Within DFT-PBEsol, SrCdZnAs2(11-20) (P3m1, #156) (slab thickness = 4.3 Å) is found to have an E_vac − E_CBM of 3.3 eV. Within DFT (r2SCAN), the (001) surface of epsilon-FeSi (P213) (4.4 Å film) (remark: doubtful: it includes the strain energy of another functional's geometry) is found to have a surface energy σ of 2.7 J m⁻². CdSnO3 (C2/m, #12) was studied in DFT-PBEsol (remark: doubtful), where its direction-averaged hole mass mh (harmonic mean) equals 3.503 m0. Within DFT (r2SCAN), a neutral O monovacancy (VO) (site 3 of 5) in MgZn4O5 (Cm, #8) (30-atom host supercell) is found to have a mean outward NN displacement Δr around the defect of -0.212 angstrom and a max. displacement of host atoms of 0.225 angstrom. Within DFT-PBE, pyrite-type ZnSe2(110) (slab thickness = 8.8 Å) is found to have an E_vac − E_CBM of 4.2 eV. Si on the P site (SiP) in Al3PAsSb (P3m1, #156) (substitution level 1/4) was studied in DFT (LDA), where its a-axis lattice constant equals 4.037 angstrom, its unit cell dimension c equals 10.10 angstrom, its average bond length at the dopant site (4 nearest neighbors) equals 2.411 angstrom and its ΔV_atom/V_atom equals 0.499 %. Within DFT-PBEsol, CuZn (R-3m) is found to have a bulk resistivity × MFP, c direction of 7.084 10⁻¹⁶ Ω m². Within DFT-PBEsol, Pb3HgSeTe3(010) (Amm2, #38) (slab thickness = 6.1 Å) is found to have an E_vac − E_CBM of 3.9 eV. Within DFT (r2SCAN), LiBa3Ru2O9 (P6_3/mmc, #194) (remark: not the ground state; doubtful: it includes the strain energy of another functional's geometry) is found to have a formation enthalpy of -2.1 eV atom⁻¹. Within PET-OMAD-S (machine-learned potential), Pb4SnSeTe4 (R3m, #160) is found to have a bulk modulus K of 42 GPa. Within r2SCAN+SOC, YBr (P-3m1, #164) (remark: doubtful: it includes the strain energy of another functional's geometry) is found to have a formation enthalpy of -1.4 eV atom⁻¹. Within DFT-PBEsol, W on the Mo site (WMo) (site 1 of 2) in TaMo3N4 (C2/m, #12) (8.33% W substitution) is found to have an electronic density of states near the Fermi level (within about 0.4 eV) of 0.428 states/eV per atom. Within DFT-PBE, MgZn2S2Se (P3m1) (under +1.5% of biaxial strain in the (0001) plane (on the ordered crystal's own axes)) is found to have an a-axis lattice constant of 4.040 angstrom and a unit cell dimension c of 9.647 angstrom. Re (Cmcm, #63) was studied in DFT-PBE, where its electronic density of states near the Fermi level (within about 0.4 eV) equals 0.851 states/eV per atom. Within DFT (LDA), a neutral Ta monovacancy (VTa) (site 4 of 4) in Ta5NbN6 (Cm, #8) (24 atoms per supercell, pure elements as reference) (remark: doubtful: it includes the strain energy of another functional's geometry) is found to have a defect formation energy of 5.0 eV. Within DFT (r2SCAN), Mn(311) (Fm-3m, #225) (slab thickness = 13.6 Å) (remark: doubtful) is found to have an electronic density of states near the Fermi level (within about 0.2 eV) of 1.319 states/eV per atom. Within PBE0@PBE, GeSiO4(110) (I4_1md, #109) (slab thickness = 6.5 Å) is found to have an ionization potential (IP) of 10.2 eV. The (010) surface of Ta2O5 (Pmmn) (6.6 Å film) was studied in DFT-PBE, where its theoretical band-gap energy equals 2.0 eV. When bulk Ta2O5 (Amm2) is measured, the band gap is 4.0 eV (powder, diffuse reflectance). Cl on the C site (Cl(C)) in V2AlC MAX phase (P6_3/mmc, #194) (12.5% Cl substitution) was studied in DFT (r2SCAN), where its electronic density of states near the Fermi level (within about 0.4 eV) equals 0.590 states/eV per atom. Sr on the Sc site (SrSc) (site 1 of 2) in Sc2AlN3 (C2/m, #12) (25% Sr substitution) was studied in DFT (LDA), where its theoretical largest gap near EF equals 1.948 eV and its theoretical highest occupied to lowest unoccupied eigenvalue gap equals 0.000 eV. Within MACE-MPA-0 (machine-learned potential), neutral H at an interstitial site (H(i)) in MgZn7O8 (P3m1, #156) (48 atoms per supercell, pure elements as reference) is found to have a defect formation energy of 0.9 eV. Within PET-OMat-S (machine-learned potential), GeC3 (P-4m2, #115) is found to have a maximum zone-centre vibrational frequency of the computational cell of 991.8 cm^-1. A freestanding sheet of α-GaTe (2L) was studied in PBE+D3(BJ), where its cleavage energy Ecl equals 0.4 J m⁻². The (100) surface of Y2BiO2 (I4/mmm) (7.8 Å film) was studied in DFT (r2SCAN), where its electron work function equals 3.3 eV.